Computed values

Within DFT-PBE, a Ta dopant on a Mo site (Ta_Mo) (next to 6 Mo and 2 W) in WMo4 (#12) (dopant: Ta, 3.57%) is found to have an average DOS within approximately ±0.4 eV of the Fermi level of 0.594 states/eV per atom.
barringerite (Fe2P) was studied in DFT-r2SCAN, where its average DOS within approximately ±0.4 eV of the Fermi level equals 0.611 states/eV per atom, its near-E_F spin polarization equals -58.14 % and its maximum site-projected spin moment equals 2.501 μ_B. Measurements on it find an ordered moment of 0.92 μB (single crystal, for Fe, 77 K, polarized neutron diffraction at liquid-nitrogen temperature).
Zr substituting for Ti in Ti2CuAl (Cmmm) (25% Zr) was studied in rSCAN, where its average DOS within approximately ±0.4 eV of the Fermi level equals 0.865 states/eV per atom.
A neutral Ga self-interstitial (Ga_i) in Ga3AsSb2 (#156) (calculated in a cell of 24 atoms) was studied in LAK, where its average DOS within approximately ±0.4 eV of the Fermi level equals 0.128 states/eV per atom.
Within AM05, a Si dopant on a C site (Si_C) (next to 4 Nb and 2 Ta) in Ta3Nb3C2N4 (#8) (dopant: Si, 25%) is found to have an average DOS within approximately ±0.4 eV of the Fermi level of 0.370 states/eV per atom.
A neutral Li-on-Pd antisite in LiPd2Sb (Fm-3m) (32-atom cell) was studied in DFT (LDA), where its average DOS within approximately ±0.4 eV of the Fermi level equals 0.423 states/eV per atom.
An In dopant on a Sn site (In_Sn) (site 2 of 2) in Sn2SiGe3 (#156) (dopant: In, 12.5%) was studied in DFT (LDA), where its average DOS within approximately ±0.4 eV of the Fermi level equals 0.119 states/eV per atom.
Within RPBE, a neutral Si vacancy (site 2 of 9) in CSi3 (Pm) (24-atom cell) is found to have an average DOS within approximately ±0.4 eV of the Fermi level of 0.186 states/eV per atom.
A neutral O interstitial in rutile MoO2 (P42/mnm) (24-atom cell) was studied in revPBE (remark: doubtful), where its average DOS within approximately ±0.4 eV of the Fermi level equals 0.526 states/eV per atom, its near-E_F spin polarization equals 5.28 %, its net spin magnetization integrated over the cell equals 1.428 μ_B and its maximum site-projected spin moment equals 0.625 μ_B.
Within DFT-PBEsol, the neutral In vacancy (V_In) in Ac3In (#194) (calculated in a cell of 24 atoms) is found to have an average DOS within approximately ±0.4 eV of the Fermi level of 1.255 states/eV per atom.
Within DFT-PBEsol, orthorhombic Mo2C is found to have an average DOS within approximately ±0.4 eV of the Fermi level of 0.561 states/eV per atom.
Within SCAN, TaMoSe4 (#187) is found to have an average DOS within approximately ±0.4 eV of the Fermi level of 0.344 states/eV per atom.
The neutral Ca vacancy (V_Ca) (next to 12 Al and 4 Cu) in Ca2CuAl7 (#99) (calculated in a cell of 40 atoms) was studied in DFT-PBEsol, where its average DOS within approximately ±0.4 eV of the Fermi level equals 0.305 states/eV per atom.
A W dopant on a Ti site (W_Ti) in Zr3Ti2Si3 (#193) (1/8 substitution) was studied in DFT-r2SCAN, where its average DOS within approximately ±0.4 eV of the Fermi level equals 0.531 states/eV per atom.
Within DFT-PBE, a neutral C-on-N antisite in Zr2CN (P4/mmm) (32-atom cell) is found to have an average DOS within approximately ±0.4 eV of the Fermi level of 0.218 states/eV per atom.
Within DFT-PBE, Co substituting for Fe in FeNi2 (I4/mmm) (11.1% Co) is found to have an average DOS within approximately ±0.4 eV of the Fermi level of 0.936 states/eV per atom, a near-E_F spin polarization of -50.93 %, a net spin magnetization integrated over the cell of 33.65 μ_B and a maximum site-projected spin moment of 2.690 μ_B.